{"formula": "dilithium oxide (Li2O)", "sg": "Fm-3m, no. 225", "case": "substitutional P on the Li site (PLi), site fraction 1/32", "xc": "LDA+U", "remark": "doubtful", "theoretical largest Eg near the Fermi energy [eV]": 1.561, "lab value": "undoped Li2O (Fm-3m): band gap = 8.0 eV"}
{"formula": "orthorhombic strontium tin oxide", "sg": "Pnma, no. 62", "case": "substitutional P on the O site (PO) (5-fold site), site fraction 1/24", "xc": "HSE06", "theoretical largest Eg near the Fermi energy [eV]": 1.661, "theoretical energy gap between occupied and unoccupied states [eV]": 1.661, "total magnetic moment per cell [Bohr magnetons]": 1, "largest local spin magnetic moment μ_spin [Bohr magnetons]": 0.486, "lab value": "undoped SrSnO3 (Pnma): band gap = 4.16 eV"}
{"formula": "PbZr3O7", "sg": "P21/m", "case": "F substituting for O (site 6 of 7), 1 in 28", "xc": "r²SCAN", "theoretical largest Eg near the Fermi energy [eV]": 2.389, "theoretical energy gap between occupied and unoccupied states [eV]": 0.700}
{"formula": "WMo2S5Te", "sg": "P3m1", "xc": "r2SCANh", "theoretical largest Eg near the Fermi energy [eV]": 0.333, "theoretical energy gap between occupied and unoccupied states [eV]": 0.333}
{"formula": "As2 Cs1 Mg4 P1", "sg": "P4/mmm, no. 123", "case": "neutral native P interstitial (P_i), supercell size: 32 atoms", "xc": "HSE06", "theoretical largest Eg near the Fermi energy [eV]": 1.270, "theoretical energy gap between occupied and unoccupied states [eV]": 0.000}
{"formula": "Mo2S3Te", "sg": "Pmc21", "xc": "DD-RSH-CAM", "theoretical largest Eg near the Fermi energy [eV]": 1.204, "theoretical energy gap between occupied and unoccupied states [eV]": 1.204}
{"formula": "indium iron selenide In7FeSe8", "sg": "P3m1, no. 156", "case": "dopants close together", "xc": "r2SCAN+rVV10", "theoretical largest Eg near the Fermi energy [eV]": 0.293}
{"formula": "M-type lutetium orthotantalate", "case": "substitutional Sc on the Lu site (ScLu), site fraction 1/4", "xc": "HSE06", "theoretical largest Eg near the Fermi energy [eV]": 5.540, "theoretical energy gap between occupied and unoccupied states [eV]": 5.540}
{"formula": "RbScTe2", "sg": "R3m", "xc": "vdW-DF3-opt1", "theoretical largest Eg near the Fermi energy [eV]": 0.928, "theoretical energy gap between occupied and unoccupied states [eV]": 0.928}
{"formula": "MgCd2Zn3Se6", "sg": "Cm", "case": "neutral O interstitial, 36-atom cell", "xc": "RS-DDH", "theoretical largest Eg near the Fermi energy [eV]": 2.365, "theoretical energy gap between occupied and unoccupied states [eV]": 2.365}
{"formula": "In2GaAl3Sb6", "sg": "Pmm2", "case": "neutral Ga-on-In antisite, 48-atom cell", "xc": "r2SCAN+D4", "theoretical largest Eg near the Fermi energy [eV]": 0.888, "theoretical energy gap between occupied and unoccupied states [eV]": 0.888}
{"formula": "MgCd3Zn4O8", "sg": "Pm", "case": "Ga substituting for Cd (site 3 of 3), 1 in 6", "xc": "HLE16", "theoretical largest Eg near the Fermi energy [eV]": 2.017, "theoretical energy gap between occupied and unoccupied states [eV]": 0.000}
{"formula": "beta-trilithium tantalate", "case": "substitutional Ge on the Ta site (GeTa), site fraction 1/4", "xc": "DD-r2SCANH", "remark": "doubtful", "theoretical largest Eg near the Fermi energy [eV]": 3.598, "lab value": "undoped Li3TaO4 (C2/c): smallest direct gap = 4.85 eV (diffuse reflectance)"}
{"formula": "NaH2S2O4", "sg": "C2", "case": "Br substituting for S (3-fold site), 1 in 8", "xc": "DSH", "remark": "doubtful", "theoretical largest Eg near the Fermi energy [eV]": 4.619}
{"formula": "Cd2Hg2S3Se", "sg": "Pm", "case": "P substituting for S (site 1 of 3), 1 in 12", "xc": "HSE06", "theoretical largest Eg near the Fermi energy [eV]": 0.854, "theoretical energy gap between occupied and unoccupied states [eV]": 0.000}
{"formula": "ordered HfS0.6Se1.4", "sg": "P3m1, no. 156", "case": "substitutional Te on the S site (TeS) (site 1 of 3), site fraction 1/9", "xc": "GW (G0W0 from r2SCAN)", "theoretical largest Eg near the Fermi energy [eV]": 1.146, "theoretical energy gap between occupied and unoccupied states [eV]": 1.146}
{"formula": "strontium bismuth selenide Sr3Bi2Se6", "sg": "R-3m, no. 166", "case": "substitutional Sn on the Bi site (SnBi), site fraction 1/6", "xc": "HSE06+D3(BJ)", "remark": "doubtful", "theoretical largest Eg near the Fermi energy [eV]": 0.361}
{"formula": "tungstenite (tungsten(IV) sulfide)", "sg": "P6_3/mmc, no. 194", "case": "substitutional Se on the S site (SeS), site fraction 1/16", "xc": "HSE06+D3(BJ)", "theoretical largest Eg near the Fermi energy [eV]": 1.269, "theoretical energy gap between occupied and unoccupied states [eV]": 1.269, "lab value": "undoped WS2 (2H, P63/mmc): band gap = 1.35 eV (bulk)"}
{"formula": "ordered In0.5Al0.5S", "sg": "Ima2, no. 46", "case": "substitutional Ge on the Al site (GeAl), site fraction 1/8", "xc": "HSEsol", "remark": "doubtful", "theoretical largest Eg near the Fermi energy [eV]": 0.520}
{"formula": "cesium copper sulfide CsCuS", "sg": "Cmcm, no. 63", "case": "neutral S-on-Cu antisite (SCu), supercell size: 36 atoms", "xc": "r2SCAN+D4", "remark": "doubtful", "theoretical largest Eg near the Fermi energy [eV]": 1.863}
{"formula": "Hg2 S5 Se1 Zn4", "sg": "P3m1, no. 156", "case": "neutral S-on-Hg antisite (SHg) (site 1 of 2), supercell size: 36 atoms", "xc": "LDA", "theoretical largest Eg near the Fermi energy [eV]": 0.547, "theoretical energy gap between occupied and unoccupied states [eV]": 0.547}
{"formula": "Mg2PN3", "sg": "Cmc21", "case": "Fe substituting for P, 1 in 6", "xc": "LDA", "theoretical largest Eg near the Fermi energy [eV]": 1.468, "theoretical energy gap between occupied and unoccupied states [eV]": 0.358, "lab value": "undoped Mg2PN3 (Cmc21): band gap = 5.3 eV (powder, N K-edge X-ray emission and absorption spectroscopy)"}
{"formula": "O6 Sr1 Te1 Zr1", "sg": "P312, no. 149", "xc": "AK13", "theoretical largest Eg near the Fermi energy [eV]": 3.862, "theoretical energy gap between occupied and unoccupied states [eV]": 3.862}
{"formula": "lanthanum yttrium scandium oxide La3YSc2O9", "sg": "Cm, no. 8", "case": "substitutional N on the O site (NO) (site 3 of 9), site fraction 1/27", "xc": "DSH", "remark": "doubtful", "theoretical largest Eg near the Fermi energy [eV]": 3.942}
{"formula": "tausonite (strontium titanium trioxide)", "case": "substitutional W on the Ti site (WTi), site fraction 1/8", "xc": "r²SCAN", "remark": "doubtful: the moment doesn't fit the electron count, so bands are partly filled on this k-mesh", "theoretical largest Eg near the Fermi energy [eV]": 2.040, "theoretical energy gap between occupied and unoccupied states [eV]": 0.000, "lab value": "undoped SrTiO3 (cubic perovskite, Pm-3m): band gap = 3.2 eV"}
{"formula": "titanium orthosilicate (TiSiO4)", "sg": "F-43m, no. 216", "case": "substitutional Hf on the Ti site (HfTi), 25% Hf-doped", "xc": "r2SCAN+D3(BJ)", "theoretical largest Eg near the Fermi energy [eV]": 4.588, "theoretical energy gap between occupied and unoccupied states [eV]": 4.588}
{"formula": "Ag1 Cd3 P1 S6", "sg": "Cc, no. 9", "case": "neutral Ag-on-P antisite (AgP), supercell size: 44 atoms", "xc": "HSE06", "theoretical largest Eg near the Fermi energy [eV]": 1.813, "theoretical energy gap between occupied and unoccupied states [eV]": 0.525}
{"formula": "strontium dialuminate (SrAl4O7)", "sg": "C2/c, no. 15", "case": "substitutional Hf on the Al site (HfAl) (site 2 of 2), site fraction 1/8", "xc": "HSE06", "theoretical largest Eg near the Fermi energy [eV]": 3.663, "theoretical energy gap between occupied and unoccupied states [eV]": 0.826, "total magnetic moment per cell [Bohr magnetons]": 1, "largest local spin magnetic moment μ_spin [Bohr magnetons]": 0.106, "lab value": "SrAl4O7 (C2/c): optical gap = 5.11 eV (powder, doped with 15% Dy3+, combustion synthesis, UV absorption)"}
{"formula": "lanthanum yttrium indium telluride LaY2In3Te6", "sg": "C2/m, no. 12", "case": "substitutional Bi on the Te site (BiTe) (site 2 of 2), site fraction 1/18", "xc": "r²SCAN", "theoretical largest Eg near the Fermi energy [eV]": 0.205, "theoretical energy gap between occupied and unoccupied states [eV]": 0.000}
{"formula": "Cu2Nb8O21", "sg": "C2/m", "case": "Ge substituting for O (site 3 of 8), 1 in 21", "xc": "DD-RSH-CAM", "theoretical largest Eg near the Fermi energy [eV]": 1.606, "theoretical energy gap between occupied and unoccupied states [eV]": 1.606, "lab value": "undoped Cu2Nb8O21 (C2/m): band gap = 1.65 eV (powder, UV-vis diffuse reflectance)"}
{"formula": "stannite copper cadmium tin selenide", "case": "substitutional Ta on the Sn site (TaSn), site fraction 1/4", "xc": "r2SCAN+rVV10", "remark": "doubtful: the moment doesn't fit the electron count, so bands are partly filled on this k-mesh", "theoretical largest Eg near the Fermi energy [eV]": 0.258, "theoretical energy gap between occupied and unoccupied states [eV]": 0.000, "lab value": "undoped Cu2CdSnSe4 (stannite, I-42m): band gap = 0.9 eV (298 K)"}
{"formula": "Y6ScInN8", "sg": "P2/m", "case": "Si substituting for N (site 3 of 4), 1 in 16", "xc": "HSE06", "theoretical largest Eg near the Fermi energy [eV]": 0.535, "theoretical energy gap between occupied and unoccupied states [eV]": 0.535, "total magnetic moment per cell [Bohr magnetons]": 1, "largest local spin magnetic moment μ_spin [Bohr magnetons]": 0.275}